DFT (PBEsol) predicts that monoclinic ordered Sc0.25In0.25Al0.5N (Pm, #6) has an ω_max(Γ) of the simulation cell of 707.5 cm-1.
Measurements on bulk CdSe (zincblende, F-43m) find a band gap of 1.7 eV (300 K). DFT (r2SCAN) predicts that the (110) surface of zinc-blende CdSe (F-43m) (4.4 Å film) has a calculated electronic band gap of 2.3 eV.
DFT (r2SCAN) gives a neutral Pt vacancy in SnPtSSe3 (P3m1) (24-atom cell, from the pure elements) (remark: doubtful: it includes the strain energy of another functional's geometry) an E_form of 3.7 eV.
DFT (PBEsol) gives Bi substituting for Cd in CdZnO2 (P3m1) (1 in 9) a unit-cell parameter a of 3.382 Å, a c-axis length of 5.705 Å, a ⟨dNN⟩ (dopant site, 4-fold coordination) of 2.218 Å and a ΔV/V (per-atom volumes) of 1.388 %.
SCAN gives the (0001) surface plane of beta-germanium nitride (P63/m, #176) (4.6 Å thick layer) a calculated smallest direct gap of 0.650 eV.
rev-vdW-DF2 predicts that the (1 0 0) surface plane of tetragonal K3PtO2 (P42/mnm, #136) (12.5 Å thick layer) (remark: doubtful: it includes the strain energy of another functional's geometry) has a surface energy γ of 0.6 J/m2.
In experiments on Na2PdC2 (P-3m1), the smallest direct gap is 2.09 eV (powder, diffuse reflectance). hybrid DFT (HSE06) gives trigonal Na2PdC2 (P-3m1, #164) a calculated max. energy gap near EF of 1.467 eV and a calculated ε(lowest unoccupied) − ε(highest occupied) of 1.467 eV.
DFT (PBEsol) gives the (001) surface of PtPd2 (I4/mmm) (17.8 Å film) (remark: doubtful: it includes the strain energy of another functional's geometry) a surface energy γ of 1.9 J/m2.
PBE+D3(BJ) predicts that monoclinic Nb3MoS3Se2Te3 (Pm, #6) has a density of states N(E) averaged over approximately EF ± 0.4 eV of 0.618 states/eV per atom and a ΔE_mix vs. Pm Mo4S3Se2Te3 and Pm Nb4S3Se2Te3 of 14.10 meV/atom.
HSE06+D3(BJ)-ATM gives orthorhombic ordered Hf0.25Ti0.75O2 (Immm, #71) a calculated max. energy gap near EF of 3.522 eV and a calculated ε(lowest unoccupied) − ε(highest occupied) of 3.522 eV.
PET-OMat-S (machine-learned potential) predicts that a neutral vacancy on the P sublattice (next to 1 Al and 3 In) in triclinic AlIn5P2As3Sb (P1, #1) (vs. pure elements, 36 atoms/cell) has an E_form of 2.5 eV.
HSEsol gives a neutral Se-on-Te antisite (site 2 of 8) in a sheet of Bi5SbSeTe8 (30-atom cell) a calculated max. energy gap near EF of 1.149 eV and a calculated ε(lowest unoccupied) − ε(highest occupied) of 1.149 eV.
BLYP predicts that Sb replacing Se in monoclinic manganese selenide (C2/m, #12) (1-in-18 doping, with +2% equibiaxial strain parallel to (11-20)) (remark: doubtful) has a net μ_spin per cell of 0.008 μB and a largest atomic spin magnetic moment of 4.274 μB.
DFT (r2SCAN) predicts that the (1 0 0) surface plane of tetragonal LaSi2TaO8 (I-4m2, #119) (10.3 Å thick layer) has a calculated smallest direct gap of 3.500 eV.
Experiment gives CuAsS (Pnma) a = 11.356, b = 3.754, c = 5.453 Å (diffraction, on the paper's own axes). Experiment gives CuAsS (lautite, Pna21) a density of 4.818 g/cm³ (calculated from X-ray cell). DFT (PBE) gives lautite (CuAsS) a unit-cell parameter a of 11.43 Å, a unit-cell parameter b of 3.830 Å, a c-axis length of 5.471 Å, a D_calc of 4.729 g/cm³, an average nearest-neighbor distance ⟨dNN⟩ of 2.299 Å and a shortest interatomic distance of 2.298 Å.
DFT (PBEsol) gives I replacing Te in hexagonal lutetium monotelluride (P63/mmc, #194) (I doping level: 5.56%) a density of states N(E) averaged over approximately EF ± 0.4 eV of 0.673 states/eV per atom.
DFT-LDA predicts that the (1 0 0) surface plane of tetragonal RuGa3 (P42/mnm, #136) (6.4 Å thick layer) has an average nearest-neighbor distance ⟨dNN⟩ of 2.415 Å, a film thickness t from the outermost nuclear positions of 5.051 Å and a shortest interatomic distance of 2.357 Å.
When the (110) surface of InSb (F-43m) is measured, the electron affinity is 4.59 eV (single crystal, (110) face, photoelectric threshold minus gap). DFT (PBE) predicts that the (110) surface of zinc-blende InSb (F-43m) (6.9 Å film) has an electron affinity of 4.1 eV.
MACE-MPA-0 (machine-learned potential) gives a neutral Al self-interstitial in tetragonal aluminum arsenide (I-4m2, #119) (32-atom supercell at -1% equibiaxial strain parallel to (001), Al-rich growth conditions) an E_form of 2.0 eV.
PBE+D3(BJ) gives monoclinic HfSnS4 (C2/m, #12) a formation energy of -1.0 eV atom⁻¹.
RPBE predicts that a neutral Cu-on-Ni antisite in trigonal NiCuAl (P3m1, #156) (supercell of 27 atoms) has a density of states N(E) averaged over approximately EF ± 0.4 eV of 0.538 states/eV per atom.
Measurements on SiO2 (P6422) find a volume of 13.23 Å³/atom (diffraction). SevenNet-l3i5+D3(BJ) (machine-learned potential) gives SiO2 (P6422) a cell volume per atom of 14 Å³/atom.
DFT (PBEsol) gives the (100) surface of ZrTiSi2 (Pmn21) (5.5 Å film) a density of states N(E) averaged over approximately EF ± 0.2 eV of 0.554 states/eV per atom.
MACE-MPA-0 (machine-learned potential) gives a neutral Al vacancy (site 1 of 6) in Al6PAs5 (P3m1) (36-atom cell, from the pure elements) an E_form of 3.6 eV.
optB88-vdW gives the (1 0 0) surface plane of orthorhombic CoPd (Pmmn, #59) (7.9 Å thick layer) a net magnetic moment μ of 1.1 μ_B/atom.
WC gives the (11-20) surface plane of hexagonal niobium monosulfide (P-6m2, #187) (9.8 Å thick layer) a density of states N(E) averaged over approximately EF ± 0.2 eV of 0.793 states/eV per atom.
Experimentally, GaP (F-43m) has a volume of 20.24 Å³/atom (diffraction). PET-MAD-S 1.6+D3(BJ) (machine-learned potential) gives wurtzite GaP (P63mc) a cell volume per atom of 20 Å³/atom.
EAM (force field) gives the (0 0 1) surface plane of monoclinic PtCu2Al2 (C2/m, #12) (8.9 Å thick layer) a surface energy γ of 1.7 J/m2.
rev-vdW-DF2 predicts that a sheet of MoSeTe (P3m1) (3 layers) has an average nearest-neighbor distance ⟨dNN⟩ of 2.610 Å, a geometric thickness (center to center of the outermost atoms) of 17.07 Å and an average spacing between adjacent layers of 6.786 Å.
AM05 predicts that tetragonal ordered HgSe0.5S0.5 (P-4m2, #115) has an incompressibility of 53 GPa.
WC predicts that a neutral In-on-Ga antisite (site 2 of 3) in InGa3Al2N6 (P3m1) (36-atom cell, from the pure elements) (remark: doubtful: it includes the strain energy of another functional's geometry) has an E_form of 1.4 eV.
DFT (PBE) predicts that monoclinic ordered CrTa0.5Nb0.5Se4 (Pm, #6) has a density of states N(E) averaged over approximately EF ± 0.4 eV of 0.355 states/eV per atom, a degree of spin polarisation around EF of 10.51 % and a largest atomic spin magnetic moment of 3.034 μB.